Simulation summary

## orthorhombic HfNbWAl$_{9}$ (Fmm2)
PET-OMAD-S (machine-learned potential) results
formation energy: -0.30 eV per atom

## Zr2ZnAl3 (P63/mmc)
r²SCAN results
resistivity from phonons at 300 K (in the basal plane): 33.60 μΩ cm
resistivity from phonons at 300 K (along c): 21.97 μΩ cm
electron-phonon coupling constant λ: 0.172
electrons' mean free path at 300 K: 8.804 nm

## orthorhombic HfWPt$_{4}$ (Pmmm)
rev-vdW-DF2 results
remark: doubtful: it includes the strain energy of another functional's geometry
formation energy: -0.67 eV per atom

## tetragonal ruthenium aluminide (P4$_{2}$/mmc)
HSE06 results
calculated band gap: 0.00 eV
experiment: RuAl (Pm-3m): band gap = 0 eV (metallic, no gap)

## Ru2Co2Ni (P2/m)
PBEsol results
mean distance from Co to its 12 nearest neighbours: 2.531 Å
mean distance from Ni to its 12 nearest neighbours: 2.549 Å

## tetragonal ordered Hg$_{0.5}$Zn$_{0.5}$Te (P-4m2), biaxially strained by +3% in the (001) plane
SOGGA11-X results
calculated smallest direct gap: 2.384 eV

## Hf2Cu2Si2AsP (P4mm)
AM05 results
calculated band gap: 0.00 eV

## Sn2S3 (P-3m1), on the lattice of Sn2Se3
LDA results
lowest optical phonon at the zone centre (negative if imaginary): 50.64 cm⁻¹

## tetragonal K$_{2}$NaAuO (P4/mmm)
PBEsol results
remark: without LO-TO splitting
highest zone-center phonon frequency: 403 cm⁻¹

## trigonal FrRbAg$_{2}$Te$_{2}$ (P-3m1), +2.25% [11-20]/[1-100] shear strain
PBEsol results
calculated band gap: 0.32 eV

## tetragonal strontium thioaluminate (I422)
HISS results
volume: 23.4 Å³ per atom

## hexagonal Cu$_{2}$Si (P-62m)
AM05 results
density of states within about 0.2 eV of the Fermi level: 0.211 states/eV per atom

## zinc-blende BeSe (F-43m), +3% biaxial strain in the (001) plane
PBEsol results
volume: 17.5 Å³ per atom

## Sr2LaAl9 (R-3m), on the lattice of Ca2LaAl9
PBEsol results
resistivity at 300 K: 29.9 μΩ cm

## rhombohedral MnRu$_{2}$Sn (R-3m)
r²SCAN results
density of states within about 0.4 eV of the Fermi level: 0.590 states/eV per atom
highest zone-centre vibration of the computed cell: 229.8 cm⁻¹
largest spin moment on one atom: 3.703 μB
experiment: MnRu2Sn (Fm-3m): ordered moment = 3.4 μB (for Mn, 15 K, neutron powder diffraction)

## orthorhombic ordered Hg$_{0.8}$Cd$_{0.2}$Se$_{0.4}$Te$_{0.6}$ (Imm2), biaxially strained by -0.5% in the (010) plane
r²SCAN results
energy relative to the unstrained cell: 0.348 meV/atom
mean in-plane stress, positive in tension: -0.341 GPa

## monoclinic ordered Na$_{1.5}$Li$_{0.5}$ZrSe$_{3}$ (C2/m)
r²SCAN results
hole mass (harmonic mean over directions): 0.512 m_e
highest zone-centre vibration of the computed cell: 295.2 cm⁻¹
energy of mixing from Na2ZrSe3 and Li2ZrSe3 in the C2/m structure: 6.953 meV/atom

## tetragonal ordered Sn$_{0.375}$Si$_{0.625}$ (I-42m)
HSE12 results
remark: without LO-TO splitting
highest zone-center phonon frequency: 469 cm⁻¹

## Hf3N4 (R-3m)
vdW-DF-cx results
volume: 11.9 Å³ per atom
experiment: Hf3N4 (I-43d): volume = 10.75 Å³/atom (diffraction)

## tetragonal ordered TaSi$_{1.5}$Ge$_{0.5}$C$_{2}$ (I-4m2)
PBEsol+SOC results
calculated band gap: 0.00 eV

## monoclinic ordered In$_{2}$S$_{0.5}$Se$_{0.5}$ (C2/m)
PBEsol results
volume: 25.4 Å³ per atom

## tetragonal WAgGa$_{2}$ (P4/mmm)
r²SCAN results
volume: 15.6 Å³ per atom

## VFe4Pd (F-43m), on the lattice of NbFe4Pd
r²SCAN results
remark: doubtful
mean distance to the nearest neighbour: 2.539 Å
mean distance from the V site to its 16 nearest neighbours: 2.858 Å

## rhombohedral Sr$_{2}$TlInCl$_{6}$ (R3)
G0W0+BSE results
refractive index at 589 nm with excitons: 1.922